DFT results

MoCr2Si6 in C222, -1.6% biaxial strain in the (001) plane; GGA-PBE; first-shell Si bond distance (max.) 2.603 Å; lattice strain perpendicular to the (001) planes 0.897 %
Ba3ZrSn2O9 in Cmmm, -0.75% biaxial strain in the (001) plane; GGA-PBE; calculated bandgap energy 1.96 eV
ordered In0.5Ga0.5Se in R3m; PBE+D3(BJ) (remark: without LO-TO splitting); highest phonon wavenumber at q = 0 (without LO–TO splitting) 263 cm⁻¹
zinc selenide in P6_3/mmc; GGA-PBEsol; volumetric mass density 6.493 g/cm³; average nearest-neighbor distance 2.643 Å; a 3.748 Å; unit cell dimension c 6.069 Å; ⟨d⟩ from the Zn site to its 8 NNs 2.741 Å; vs observed: ZnSe (F-43m): density = 5.263 g/cm³
V2WTiO8 in Pm; GGA-PBE; formation enthalpy -2.44 eV/atom
elpasolite CLYC in Fm-3m, -1% biaxial strain in the (110) plane; GGA-PBE; calculated bandgap energy 4.92 eV; vs observed: unstrained Cs2LiYCl6 (Fm-3m): band gap = 7.5 eV (estimate from optical spectroscopy)
ZrPtSe4 in P2/m; rev-vdW-DF2; bulk modulus B 35 GPa
WVS2Se2 in P-6m2; r2SCAN+rVV10; magnetic moment per atom 0.17 Bohr magnetons per atom
Sc2InGaO6 in R3, +3% uniaxial strain along [1-100]; r2SCAN+D3(BJ); strain energy per atom 6.732 meV/atom; stress along the uniaxial loading direction (positive for tension) 6.313 GPa
CuSn4 in Ccce, +1.5% biaxial strain in the (010) plane; GGA-PBE; calculated bandgap energy 0.00 eV
Cs2PbSnCl6 in P4/m, -2% uniaxial strain along [110]; GGA-PBEsol; unit cell dimension c 5.651 Å; volumetric mass density 4.027 g/cm³; average nearest-neighbor distance 2.920 Å; shortest Cl–neighbor distance in the first coordination shell 2.736 Å; first-shell Cl bond distance (max.) 2.840 Å; mean ε_trans 0.370 %
Hf3Ta2Se8Te2 in P3m1, at 1.5 GPa; r2SCAN+D3(BJ); a 3.646 Å; unit cell dimension c 31.02 Å; volumetric mass density 8.299 g/cm³; average nearest-neighbor distance 2.651 Å; shortest Ta–neighbor distance in the first coordination shell 2.617 Å; first-shell Ta bond distance (max.) 2.618 Å